Crystal; Symmetry; Case; Method; Remark; Result; experiment
LaPtCu2; R3m; -; OFR2; doubtful: it includes the strain energy of another functional's geometry; formation energy from the elements -0.5 eV atom⁻¹; -
Fe4NbPt2Ta; P4/mmm; 1 + 1 superlattice; WC; -; computed E_gap 0.0 eV; -
HgSnSe; Cmme; -; r2SCAN; -; "lattice parameter a 5.988 Å; b 6.054 Å; cell length c 9.183 Å; D_calc 7.948 g/cm3; mean nearest-neighbor separation 2.829 Å; average distance from Hg to its 8 nearest neighbors 3.283 Å"; -
HRbTe; P21/m; -; HSE06; -; electron band mass 0.35 m_0; -
MgY3C; Pm-3m; -; PBEsol; -; formation energy from the elements -0.2 eV atom⁻¹; -
Cu2MgPd3; P-3m1; -; r2SCAN; -; "lattice parameter a 4.279 Å; cell length c 5.248 Å; D_calc 9.393 g/cm3; mean nearest-neighbor separation 2.594 Å; average distance from Mg to its 8 nearest neighbors 2.631 Å"; -
CdNb2Ti; P42/mmc; -; HISS; -; cell volume per atom 18 Å³/atom; -
BaSrO2; P-6m2; 3 + 3 superlattice; HSE06; -; "G_VRH 36.95 GPa; modulus of elasticity (Hill average) 96.17 GPa; Hill-averaged Poisson ratio 0.301; polycrystalline longitudinal elastic wave velocity v_l 4.762 km s⁻¹; isotropic aggregate V_S 2.539 km s⁻¹; elastic Debye temperature θ_D 318.7 K"; -
Ca2GePd4Si2Sn; P4mm; 2 + 2 superlattice; optB88-vdW; -; DOS near E_F (about ±0.4 eV) 0.505 states/eV per atom; -
CdCoInNi; F-43m; -; HSE06; "not the ground state; doubtful: it includes the strain energy of another functional's geometry"; formation energy from the elements -0.1 eV atom⁻¹; -
BCNa; P63/mmc; -; mBJ; doubtful; m_h* (harmonic average over directions) 0.515 m_0; -
Sc3TiNi2; P4/mmm; -; AM05; doubtful: it includes the strain energy of another functional's geometry; formation energy from the elements -0.3 eV atom⁻¹; -
CaSe3Sn2; P-3m1; -; PBEsol; -; "elastic stiffness c44 46.18 GPa; Hill-averaged Poisson ratio 0.264; polycrystalline longitudinal elastic wave velocity v_l 4.193 km s⁻¹; isotropic aggregate V_S 2.375 km s⁻¹; elastic Debye temperature θ_D 264.0 K"; -
Bi2O3; P-3m1; -; HSE06; -; bulk modulus K 131 GPa; Bi2O3 (alpha, monoclinic, P21/c): bulk modulus = 85.4 GPa (powder, 300 K, high-pressure synchrotron XRD)
Ga2O8PV; P-4; 1 + 1 superlattice; LDA+U; doubtful; m_h* (harmonic average over directions) 6.795 m_0; -
CdCoLaMgNd; Pmmm; 1 + 1 superlattice; PBEsol; -; "D_calc 6.187 g/cm3; mean nearest-neighbor separation 2.719 Å; lattice parameter a 4.967 Å; b 5.043 Å; cell length c 5.130 Å; average distance from La to its 2 nearest neighbors 2.565 Å"; -
AgCuNi4Pb2; P21/m; 2 + 2 superlattice; LDA; -; computed E_gap 0.0 eV; -
AuPdPtZn; P4/mmm; 2 + 2 superlattice; HSE06; -; formation energy from the elements -0.4 eV atom⁻¹; -
AlOs4; I4/m; -; PET-MAD-S 1.6 (machine-learned potential); -; formation energy from the elements 0.1 eV atom⁻¹; -
NiPdSi; P4/nmm; -; HSE06; -; formation energy from the elements -0.8 eV atom⁻¹; -
Hf3Ni2Pt4Zr3; P-1; 2 + 2 superlattice; r2SCAN+rVV10; -; computed E_gap 0.0 eV; -
Zr4MnFe3; P4/mmm; -; HSE06; -; DOS near E_F (about ±0.4 eV) 0.238 states/eV per atom; -
CoInMgPt; P4/mmm; 1 + 1 superlattice; MACE-MPA-0 (machine-learned potential); -; bulk modulus K 117 GPa; -
L12 TiPt3; Pm-3m; -; r2SCAN; -; formation energy from the elements -0.9 eV atom⁻¹; -
CsNaP2Zn2; P4mm; -; PET-OMat-S (machine-learned potential); -; cell volume per atom 25 Å³/atom; -
Co2SiZn; P4/mmm; -; PET-OMat-S (machine-learned potential); -; bulk modulus K 180 GPa; -
As2HgMg2; P3m1; -; PBEsol; -; "elastic stiffness c44 19.12 GPa; frequency of the highest optical mode at Γ in the computed cell 249.6 1/cm; Hill-averaged Poisson ratio 0.348; polycrystalline longitudinal elastic wave velocity v_l 3.708 km s⁻¹; isotropic aggregate V_S 1.790 km s⁻¹; elastic Debye temperature θ_D 215.5 K"; -
AgLiMgY; Pmm2; 4 + 4 superlattice; HSE06; -; DOS near E_F (about ±0.4 eV) 0.662 states/eV per atom; -
Lu2NiIrAl4; C2/m; 2 + 2 superlattice; PBEsol; -; DOS near E_F (about ±0.4 eV) 0.493 states/eV per atom; -
AlGaTe3; Pmm2; 2 + 2 superlattice; PBEsol; -; formation energy from the elements -0.3 eV atom⁻¹; -
CdHgMgSe4Zn; Pm; 2 + 2 superlattice; HSE06; doubtful; m_h* (harmonic average over directions) 0.336 m_0; -
Hf2IrPdSi2; P21/c; 2 + 2 superlattice; PBEsol; -; formation energy from the elements -1.1 eV atom⁻¹; -